First-principles data

* ScV(BO3)2 (R-3): r2SCAN, at 300 K with vibrations r2SCAN volume at 300 K including vibrational effects 9.59 A^3/atom
* hexagonal PdHg intermetallic (P6₃/mmc): r2SCAN, at 300 K with vibrations r2SCAN volume at 300 K including vibrational effects 18.58 A^3/atom; vs experiment: PdHg (P4/mmm): volume = 16.91 Å³/atom (diffraction)
* RhTiSbO6 (P42nm): r2SCAN, at 300 K with vibrations r2SCAN volume at 300 K including vibrational effects 11.02 A^3/atom
* orthorhombic chromium zirconium vanadium oxide (CrZrV₂O₆) (Ibca): r2SCAN, at 300 K with vibrations r2SCAN volume at 300 K including vibrational effects 11.15 A^3/atom
* orthorhombic NaBa₃Nd₃Si₆O₂₀ (Ama2): r2SCAN, at 300 K with vibrations r2SCAN volume at 300 K including vibrational effects 15.46 A^3/atom
* hexagonal MnCu₃ intermetallic (P6₃/mmc): r2SCAN, at 300 K with vibrations r2SCAN volume at 300 K including vibrational effects 12.54 A^3/atom
* Dy3Mg13 (Pm-3m): r2SCAN, at 300 K with vibrations r2SCAN volume at 300 K including vibrational effects 24.41 A^3/atom
* cubic ordered Mg₀.₅Zn₀.₅Cu (Fm3̄m): r2SCAN, at 300 K with vibrations r2SCAN volume at 300 K including vibrational effects 13.82 A^3/atom